Computed values

| crystal | symmetry | system | functional | volume [Å³ per atom] | measured |
|---|---|---|---|---|---|
| HfNTi | #65 | +2.4% [010] uniaxial strain | MACE-MPA-0 (machine-learned potential) | 14 | - |
| B2 nickel monoaluminide | - | under 2.5 GPa | EAM (force field) | 11 | NiAl (Pm-3m) at ambient pressure: volume 11.96 Å³/atom (diffraction) |
| CaHf2O6Pb | #38 | - | PBEsol | 13 | - |
| ordered PtIn1.5Al0.5 | #65 | - | AM05 | 21 | - |
| As4Au4Co4LaY | #6 | -1% [100] uniaxial strain | PBEsol | 17 | - |
| Hf2N5Nb2Zr | #166 | - | PBE | 11 | - |
| anatase titanium(IV) oxide | - | - | LDA | 11 | volume 11.35 Å³/atom (298 K, diffraction) |
| Al6Cu2Rh | #12 | - | PBE | 17 | - |